Computed values

tetragonal AlPb2NbO6 (I4mm, No. 107), ordered Amm2 structure with 100% unlike-atom pairs; rev-vdW-DF2 (remark: doubtful: it includes the strain energy of another functional's geometry); E_form -2.3 eV atom⁻¹
cubic TiNiSi (F-43m, No. 216), (110)-plane biaxial strain: -3.6%; DFT (LDA); lowest optical-branch frequency at the BZ center (negative for an imaginary mode) 315.5 cm⁻¹
monoclinic Ge6SSe2Te3 (C2/m, No. 12); DFT-PBEsol; E_form -0.2 eV atom⁻¹
PtCuAl2 (P21), +2.4% shear strain between [100] and [010]; DFT-PBEsol; average nearest-neighbour interatomic distance 2.527 Å; min. Cu–1NN distance 2.514 Å; distance from Cu to its farthest first-shell neighbor 3.077 Å
rhombohedral ordered SnS0.75Se0.25 (R-3m, No. 166); DFT-PBEsol; E_form -0.5 eV atom⁻¹
rock-salt LiBr (Fm-3m, No. 225); r²SCAN+SOC; cell volume per atom 21 Å³ per atom [experiment: volume = 20.81 Å³/atom (diffraction)]
orthorhombic SrPbHf2O6 (Pmm2, No. 25); DFT-PBE (remark: doubtful); me* 1.08 mₑ
ScNbSi2 (Pmc21), -0.5% biaxial strain in the (001) plane; PET-OMat-S (machine-learned potential); E(ε) − E(0) 0.700 meV/atom; mean in-plane stress (negative in compression) -1.372 GPa